Computed values

When Al1 Pt1 Zr1 [#189] ([1-100] axis strained uniaxially by -3%) is calculated with GGA-PBEsol, the strain energy per atom is 5.107 meV per atom and the uniaxial stress (+ tensile, − compressive) is -2.764 GPa. When As1 F3 [#194] is calculated with PET-OMat-S (machine-learned potential), the V/N is 11 Å³/atom. When Hf1 O6 Pb2 Ti1 [#123] is calculated with GGA-PBEsol (remark: doubtful), the electron effective mass m* is 0.73 mₑ. When O2 Rb1 Yb1 (R-3m) is measured, a = 3.41, c = 19.24 Å (diffraction) and the density is 7.4 g/cm³. When O2 Rb1 Yb1 [#166] is calculated with HSE, the a-axis length is 3.400 Å, the c-axis length is 19.44 Å, the ρ_calc is 7.436 g/cm3 and the nearest-neighbor distance averaged over all atoms is 2.416 Å. We ran DFT-LDA on As1 Cl5 [#12] (pressurized to 1 GPa) and found that its electron effective mass m* is 0.53 mₑ. When Co3CuN [Pm-3m] is calculated with DFT-LDA (remark: doubtful), the bulk modulus B is 250 GPa. We ran r2SCAN+SOC on SnHg3S4 [P-43m] and found that its V/N is 28 Å³/atom. As measured, La1 Lu1 O3 (Pnma) has an optical gap of 5.6 eV (at an unstated temperature, on a single crystal). We ran mBJ on La1 Lu1 O3 [#156] (-0.8% (11-20) biaxial strain) and found that its theoretical lowest direct band-gap energy E_dir is 4.944 eV. We ran SevenNet-0 (machine-learned potential) on Hf2TiWC4 [C2/m] and found that its V/N is 11 Å³/atom. We ran vdW-DF3-opt2 on Ag1 Pt1 Sn6 [#148] and found that its V/N is 25 Å³/atom. When Ta8Nb2Ni [C2/m] is calculated with PET-OMat-S (machine-learned potential), the lowest zone-centre optic mode frequency (negative when imaginary) is 73.14 cm-1. When Au2 Bi2 O2 S1 Se1 [#99] is calculated with DFT-LDA, the ΔHf is -0.7 eV/atom. We ran GGA-PBEsol on Hf3Nb3N4O6 [Amm2] and found that its V/N is 13 Å³/atom. We ran r²SCAN on Ba2 Cu1 O3 [#71] and found that its a-axis length is 3.798 Å, its cell length b is 4.116 Å, its c-axis length is 13.07 Å, its ρ_calc is 6.279 g/cm3, its nearest-neighbor distance averaged over all atoms is 2.199 Å and its minimum first-shell distance around O is 1.922 Å. We ran r²SCAN on F6 Re1 [#148] and found that its theoretical band gap Eg is 0.4 eV. When ZnSiPAs [Cc] is calculated with GGA-PBEsol (remark: without LO-TO splitting), the highest Γ-point phonon frequency is 473 cm-1. We ran MS0 on Cu1 Mo8 [#139] (under uniaxial strain of +1.5% in the [110] direction, other dimensions fixed) and found that its DOS near EF (about ±0.2 eV) is 0.735 states/eV per atom, its strain energy per atom is 3.463 meV per atom and its uniaxial stress (+ tensile, − compressive) is 5.245 GPa. We ran TM on InGa3P2Sb2 [I-4m2] (remark: doubtful: it includes the strain energy of another functional's geometry) and found that its ΔHf is -0.1 eV/atom. When a 2D sheet of Ge2 S3 Te1 (-1.6% equibiaxial in-plane strain) is calculated with r²SCAN, the DOS near EF (about ±0.2 eV) is 0.222 states/eV per atom and the mean in-plane 2D stress (positive = tensile) is -1.900 N/m. When AuAg2Bi4 [C2/m] is calculated with HSE, the DOS near EF (about ±0.2 eV) is 0.323 states/eV per atom. We ran rVV10 on NbSTe [Cm] (at 6 GPa) and found that its V/N is 22 Å³/atom. When C22H24S2 [#2] is calculated with HSE06+D3, the theoretical lowest direct band-gap energy E_dir is 3.544 eV. We ran DFT-LDA on CoNiCl6 [P-31m] (+1% uniaxial strain along [0001]) and found that its magnetization M is 0.1 μB/atom. We ran r²SCAN on Mg1 Pb1 Se1 Te1 [#10] and found that its average Mg-site bond length (6 nearest neighbors) is 2.911 Å.